Calculated properties

When tetragonal Fe2Co (space group I4/mmm) (at 16 GPa) is calculated with r²SCAN, the volume is 10.7 Å³ per atom. When Heusler HfPd2Sn (space group Fm-3m) is calculated with optB86b-vdW, the volume is 17.6 Å³ per atom. When orthorhombic Na2Pt3Se4 (space group Fmmm) is calculated with PBEsol, the volume is 22.5 Å³ per atom. When cubic AlSb (aluminum antimonide) (space group F-43m) (+1% uniaxial strain along [110]) is calculated with r²SCAN, the volume is 29.7 Å³ per atom. In experiments on unstrained AlSb (F-43m), the volume is 28.86 Å³/atom (diffraction). We ran PBEsol on tetragonal NaMg2AlTe4 (space group I-42m) (at 1.5 GPa) and found that its volume is 31.5 Å³ per atom. When MgMoN2 (space group P63/mmc) (+3% biaxial strain in the (0001) plane) is calculated with optB88-vdW, the volume is 10.5 Å³ per atom. As measured, unstrained MgMoN2 (P63/mmc) has a volume of 9.68 Å³/atom (298 K, diffraction). We ran rigid-ion Morse (force field) on orthorhombic ordered Mg0.75Zn0.25O (space group Pmm2) (at 12 GPa) and found that its volume is 10.4 Å³ per atom. We ran vdW-DF2 on tetragonal HfV2InC (space group P4/mmm) and found that its volume is 16.0 Å³ per atom. When tetragonal CuAl3Sb2Te2 (space group P-4m2) is calculated with HISS, the volume is 28.2 Å³ per atom. We ran LAK on trigonal YIn2GaN4 (space group P3m1) and found that its volume is 15.7 Å³ per atom. We ran WC on cubic Mg3SnO (space group Pm-3m) and found that its volume is 16.6 Å³ per atom. We ran MACE-MPA-0 (machine-learned potential) on orthorhombic InBNP (space group Pmc21) and found that its volume is 14.5 Å³ per atom.